Formula & Symmetry & System & measured & Theory & Volume per atom [Å³ per atom] \\
\hline
monoclinic BaBi$_5$ & C2/m, No. 12 & - & - & HSE06 & 34.7 \\
zinc-blende CdS & F$\bar{4}$3m, No. 216 & +0.5% [001] uniaxial strain & unstrained CdS (F-43m): volume = 24.81 Å³/atom (diffraction) & Stillinger-Weber (force field) & 24.9 \\
HfO2 & Pca21 & - & HfO2 (P21/c): volume = 11.53 Å³/atom (diffraction) & PBEsol0 & 10.9 \\
rhombohedral HgCdSTe & R3m, No. 160 & - & - & LDA & 28.0 \\